Compound	Symmetry	System	Functional	Remark	Result	measured
CaF₅Ga	Immm	-	GGA-PBEsol	-	m_e* 0.59 mₑ	-
B19 VPt	Pmma	+3.6% uniaxial strain along [100]	MEAM (force field)	-	mean atomic volume 14 Å³/atom	unstrained VPt (P4/mmm): volume 14.08 Å³/atom (diffraction)
As₃RbZn₄	P4/mmm	-	GGA-PBEsol	without LO-TO splitting	highest phonon wavenumber at q = 0 (without LO–TO splitting) 226 cm^-1	-
CoIrMnPb	F4̄3m	-	HSE	without LO-TO splitting	highest phonon wavenumber at q = 0 (without LO–TO splitting) 197 cm^-1	-
RbCuF6	R-3	-	GGA-PBEsol	without LO-TO splitting	highest phonon wavenumber at q = 0 (without LO–TO splitting) 635 cm^-1	-
Ba2SnI6	R-3m	-	HSE	-	calculated band gap E_g 2.2 eV	-
PbSbNO2	P4/mmm	-	r²SCAN	-	electronic density of states near the Fermi level (within about 0.2 eV) 0.092 states/eV per atom	-
Cr2CuN	Pmmn	-	PET-OMat-S (machine-learned potential)	-	mean atomic volume 10 Å³/atom	-
Co₂Ni₃Pt₂	C2/m	+2.4% axial strain in the [010] direction	HSE	doubtful: it relaxed to a cell whose proportions differ from the given one's by over 8%	mean atomic volume 13 Å³/atom	-
ordered Ca₀.₅Sr₀.₅InCl₃	R3	-	GGA-PBEsol	-	m_e* 0.84 mₑ	-
PSnTi₂	P6₃/mmc	-	PET-OMat-S (machine-learned potential)	-	mean atomic volume 18 Å³/atom	-
O₆SnY₂Zn	C2/m	-	HSE	-	m_e* 0.42 mₑ	-
Mo₃NbSe₅Te₃	P3m1	-	SCAN	-	magnetic moment 0.1 Bohr magnetons per atom	-
Nb6Mg3Ag	Amm2	-	r²SCAN+SOC	-	E_f 0.1 eV/atom	-
MnRhNiAl	Pmmm	-	PBEsol+DMFT	-	maximum long-time d-shell magnetic moment in the paramagnetic phase 3.701 μB; largest instantaneous d-shell magnetic moment 3.833 μB	-
Co₅Fe₅NiPt	Imm2	+1% biaxial strain parallel to (001)	GAM	-	magnetic moment 2.0 Bohr magnetons per atom	-
Co₄Ga₃Ni	P4/mmm	-	SOGGA11	doubtful	magnetic moment 0.3 Bohr magnetons per atom	-
HfO₆PtSr₂	C2/m	10 GPa	HSE	-	calculated band gap E_g 3.6 eV	-
Al₂Cu₃Zn	Cmmm	-	r²SCAN	-	theoretical density 6.751 g/cm^3; mean nearest-neighbor separation 2.539 Å	-
CsLi₂O₄RbSn	P1̄	-	mBJ	-	m_e* 0.61 mₑ	-
Co₆TiW	Fm3̄m	-	TPSS	-	E_f -0.2 eV/atom	-
CaSnSb2O8	Cmmm	-	r²SCAN	-	m_e* 0.27 mₑ	-
B₄Cu₂Mo	Immm	+1.5% axial strain in the [010] direction	GGA-PBEsol	-	mean atomic volume 9 Å³/atom	-
Hg3ZnSTe3	R3m	-	HSE	-	C33 77.75 GPa; C44 12.96 GPa; Voigt-Reuss-Hill Poisson ratio ν_VRH 0.335; polycrystalline P-wave velocity 3.051 km/s; transverse wave speed c_T in a polycrystalline solid 1.519 km/s; Debye temperature Θ_D from the average sound velocity 161.3 K	-